- Al3 Zn5 in F222, no. 22: PET-OMat-S (machine-learned potential) lowest q = 0 optical phonon frequency ν_opt (minus sign if imaginary) 71.57 cm-1
- As1 B2 N1 in P-6m2, no. 187: LDA lowest q = 0 optical phonon frequency ν_opt (minus sign if imaginary) -266.1 cm-1
- Ge1 O8 Ti2 Zr1 in P2, no. 3, +1.5% strain applied along the [010] axis: GLLB-SC (remark: doubtful) m_h* (harmonic average over directions) 3.626 m0
- Al1 Cr4 S8 in F-43m, no. 216, cell parameters taken from Mo4AlS8: PBEsol average DOS within approximately ±0.4 eV of the Fermi level 0.629 states/eV per atom, spin polarisation near the Fermi level -11.67 %, maximum atom-resolved spin moment 1.961 μB
- SnSi3C2Ge2 in Cm, +0.5% biaxial strain in the (010) plane: LDA average DOS within approximately ±0.2 eV of the Fermi level 0.253 states/eV per atom
- HfZrTi2Se8 in P422: PBEsol lowest q = 0 optical phonon frequency ν_opt (minus sign if imaginary) -61.02 cm-1
- Al1 In1 Sb2 in P-4m2, no. 115, biaxial ε_∥ = -0.75%, (001) plane: TPSS E(ε) − E(0) 0.920 meV per atom, average of the two in-plane principal stresses (tension taken as positive) -0.522 GPa
- aluminum orthoborate (AlBO3) in R-3c, no. 167, cell parameters taken from CrBO3: PBEsol lowest q = 0 optical phonon frequency ν_opt (minus sign if imaginary) 279.7 cm-1
- lithium antimonate (LiSbO3) in R-3, no. 148, biaxial ε_∥ = -4.5%, (11-20) plane: PET-OMAD-S+D3(BJ) (machine-learned potential) volume 10.3 Å3/atom; vs observed: unstrained LiSbO3 (Pnna): volume = 10.78 Å³/atom (diffraction)
- BaSrHf2O6 in Pmm2, at 3 GPa: PBEsol volume 13.8 Å3/atom
- greenockite (cadmium sulphide): PBE+D3 volume 24.9 Å3/atom; vs observed: volume = 25.12 Å³/atom (diffraction)
- zinc silicon nitride (ZnSiN2) in P3m1, no. 156: PBE (remark: doubtful) static dielectric constant κ 11.0
- Ge2 O6 Sc1 Ta1 in Fm-3m, no. 225: r2SCAN electron effective mass 0.30 m0
- CuPt-ordered InGaSb2, biaxial ε_∥ = +1%, (0001) plane: PBEsol volume 32.0 Å3/atom
- Al1 La2 O6 Sc1 in P4/mmm, no. 123: PBE m_h* (harmonic average over directions) 0.770 m0
- Ti9Nb in P-6m2, -1.5% uniaxial strain along [0001]: r2SCAN average DOS within approximately ±0.2 eV of the Fermi level 1.087 states/eV per atom, E(ε) − E(0) 2.520 meV per atom, uniaxial stress (+ tensile, − compressive) -2.636 GPa
- Lu1 Mg2 in P63/mmc, no. 194: MACE-MPA-0 (machine-learned potential) (remark: without LO-TO splitting) maximum zone-center phonon frequency (no LO-TO splitting) 214 cm-1
- NiCu3 in R-3m, +1% biaxial strain in the (0001) plane: PBEsol volume 11.2 Å3/atom
- Hf1 Nb1 Se2 Te2, two-dimensional (2D) nanosheet: PBEsol mean nearest-neighbour (NN) spacing 2.670 Å, height difference Δz between the highest and lowest atoms 3.470 Å, cell parameter a 3.636 Å, b-axis length 6.313 Å, mean distance d_avg of the 6 nearest atoms from the Nb site 2.701 Å
- NaCl-type sodium bromide: MACE-MPA-0 (machine-learned potential) arithmetic mean of the Voigt and Reuss shear moduli 11.37 GPa, Young's modulus E in the Hill approximation 28.35 GPa, stiffness matrix element C11 37.73 GPa, stiffness matrix element C12 9.15 GPa, stiffness matrix element C44 9.75 GPa, polycrystalline Poisson's ratio ν (Hill average) 0.247; vs observed: shear modulus = 11.6 GPa, Young's modulus = 29 GPa, C11 = 38.7 GPa (rock-salt, single crystal, 293 K), C12 = 10.01 GPa (300 K), C44 = 9.9 GPa (NaCl type, single crystal, 298 K), Poisson's ratio = 0.264 (NaCl structure, polycrystal, 298 K, Voigt-Reuss-Hill average of single-crystal constants, from single-crystal elastic constants)
- C1 Se6 Sn2 in C222, no. 21, at 4.5 gigapascals: LAK calculated band-gap energy 0.24 eV
- In1 Mg2 O2 P1 in I4/mmm, no. 139: MACE-MPA-0 (machine-learned potential) E_f -1.62 eV/atom
- Nb1 S4 W1, two-dimensional (2D) nanosheet, both in-plane lattice constants changed by +1.6%: MACE-MPA-0 (machine-learned potential) lowest q = 0 optical phonon frequency ν_opt (minus sign if imaginary) 98.43 cm-1
- K1 Mg1 Sb1 in P4/nmm, no. 129: r2SCAN (remark: without LO-TO splitting) maximum zone-center phonon frequency (no LO-TO splitting) 269 cm-1